DFT results

Within HSE12s, Sn₃Ge₃Si₂ [#25] is found to have a computed largest energy gap near the Fermi level of 0.233 eV and a computed HOMO-LUMO gap of 0.233 eV.

Within LDA, a neutral Se vacancy (site 1 of 5) in WMo3S3Se5 [P1] (24-atom cell) is found to have a computed largest energy gap near the Fermi level of 0.250 eV and a computed HOMO-LUMO gap of 0.250 eV.

Within PBEsol, Pb₄CdSTe₄ [#2] (remark: doubtful: it relaxed to a cell whose proportions differ from the given one's by over 8%) is found to have a computed largest energy gap near the Fermi level of 0.437 eV and a computed HOMO-LUMO gap of 0.437 eV.

In the lab, undoped CaTiO3 (Pnma) shows a band gap of 3.5 eV (approximate value). A neutral O vacancy defect (4-fold site) in CaTiO₃ [#74] (40-atom cell) was studied in HSE06 (remark: doubtful: the moment doesn't fit the electron count, so bands are partly filled on this k-mesh), where its computed largest energy gap near the Fermi level equals 2.532 eV, its computed HOMO-LUMO gap equals 0.000 eV, its net spin magnetic moment per cell equals 1.5 μ_B and its maximum spin magnetic moment on a single atom equals 0.207 μ_B.

As measured, Pb0.5Sr0.5TiO3 (alloy) has an optical gap of 3.55 eV (film). A neutral Ti vacancy defect (site 1 of 2) in SrPbTi₂O₆ [#2] (40-atom cell) was studied in r2SCAN+rVV10, where its computed largest energy gap near the Fermi level equals 0.974 eV and its computed HOMO-LUMO gap equals 0.535 eV.

Within Hartree-Fock, a neutral S-on-Se antisite in Pb₄S₃Se [#42] (32-atom cell) is found to have a computed largest energy gap near the Fermi level of 5.090 eV and a computed HOMO-LUMO gap of 5.090 eV.

A P-for-Sb substitution (next to 1 Al, 2 Ga and 1 In) in InGa₄AlSb₆ [#3] (1 in 24) was studied in HSE06, where its computed largest energy gap near the Fermi level equals 0.826 eV and its computed HOMO-LUMO gap equals 0.826 eV.

An Au-for-Mg substitution (site 1 of 2) in Mg₂Cd₆S₃Se₅ [#8] (1 in 4) was studied in HSE06 (remark: doubtful: a hybrid seldom loses a moment, so this one has probably kept a false state from its start), where its computed largest energy gap near the Fermi level equals 1.552 eV, its computed HOMO-LUMO gap equals 0.000 eV, its net spin magnetic moment per cell equals 0.000 μ_B and its maximum spin magnetic moment on a single atom equals 0.000 μ_B.

Within HSE06, a neutral Re-on-S antisite (site 4 of 4) in W2VReS8 [Imm2] (24-atom cell) (remark: doubtful) is found to have a computed largest energy gap near the Fermi level of 0.891 eV, a computed HOMO-LUMO gap of 0.891 eV, a net spin magnetic moment per cell of 3 μ_B and a maximum spin magnetic moment on a single atom of 3.248 μ_B.

A neutral O vacancy (next to 1 Ag, 1 Pd and 2 Sc) in Sc3PdAg3O8 [C2/m] (30-atom cell) was studied in HSE06, where its computed largest energy gap near the Fermi level equals 1.932 eV and its computed HOMO-LUMO gap equals 1.932 eV.

In experiments on undoped Ta2O5 (Amm2), the band gap is 4.0 eV (powder, diffuse reflectance). Within PBEsol, a vanadium-for-Ta substitution in Ta₂O₅ [#65] (1 in 8) is found to have a computed largest energy gap near the Fermi level of 1.681 eV and a computed HOMO-LUMO gap of 1.681 eV.

A neutral O vacancy defect (6-fold site) in NaYO₂ [#15] (32-atom cell) was studied in HSE06, where its computed largest energy gap near the Fermi level equals 3.386 eV and its computed HOMO-LUMO gap equals 1.951 eV.

Al substituting for Cd (site 4 of 5) in Cd7HgS7Se [Cm] (1 in 14) was studied in HSE06, where its computed largest energy gap near the Fermi level equals 1.617 eV and its computed HOMO-LUMO gap equals 0.000 eV.

Within HSE06, SnGe2SSe2 [P3m1] is found to have a computed largest energy gap near the Fermi level of 0.433 eV and a computed HOMO-LUMO gap of 0.433 eV.

A vanadium-for-Te substitution in a sheet of Ti₂TeSe₆ (1 in 5) was studied in HISS (remark: doubtful), where its computed largest energy gap near the Fermi level equals 1.040 eV.

SnZrCl₆ [#148] was studied in HSE06, where its computed largest energy gap near the Fermi level equals 3.160 eV and its computed HOMO-LUMO gap equals 3.160 eV.

A Ta-for-Ge substitution in Ni₂GeO₄ [#227] (1 in 4) was studied in HSE06 (remark: doubtful: the moment doesn't fit the electron count, so bands are partly filled on this k-mesh), where its computed largest energy gap near the Fermi level equals 3.620 eV, its computed HOMO-LUMO gap equals 0.000 eV, its net spin magnetic moment per cell equals 15.25 μ_B and its maximum spin magnetic moment on a single atom equals 1.708 μ_B.

Cd2Zn4S5Se [Cm] was studied in HSE06, where its computed largest energy gap near the Fermi level equals 2.286 eV and its computed HOMO-LUMO gap equals 2.286 eV.

Within r2SCAN, Ga₃Al₂PAs₄ [#8] is found to have a computed largest energy gap near the Fermi level of 1.629 eV and a computed HOMO-LUMO gap of 1.629 eV.

In the lab, InAs (wurtzite, P63mc) shows a band gap of 0.44 eV (nanostructure, 300 K, polarized photocurrent spectroscopy). An Al-for-In substitution in wurtzite InAs (12.5% Al) was studied in HSE06, where its computed largest energy gap near the Fermi level equals 0.663 eV and its computed HOMO-LUMO gap equals 0.663 eV.

As measured, undoped CdSiP2 (chalcopyrite, I-42d) has a band gap of 2.2 eV (298 K). A Ga-for-Cd substitution in CdSiP₂ [#122] (10% Ga) was studied in HSE06, where its computed largest energy gap near the Fermi level equals 1.860 eV and its computed HOMO-LUMO gap equals 0.000 eV.

Within DD-r2SCANH, SrBi₂SnO₆ [#146] is found to have a computed largest energy gap near the Fermi level of 4.622 eV and a computed HOMO-LUMO gap of 4.622 eV.

Within HSE06, Au substituting for Pb in RbPbAs [P63mc] (1 in 8) (remark: doubtful) is found to have a computed largest energy gap near the Fermi level of 0.302 eV, a net spin magnetic moment per cell of 0.000 μ_B and a maximum spin magnetic moment on a single atom of 0.000 μ_B.

A Zn-for-Al substitution in LiAlH₄ [#88] (10% Zn) was studied in HSE06, where its computed largest energy gap near the Fermi level equals 4.312 eV and its computed HOMO-LUMO gap equals 0.000 eV.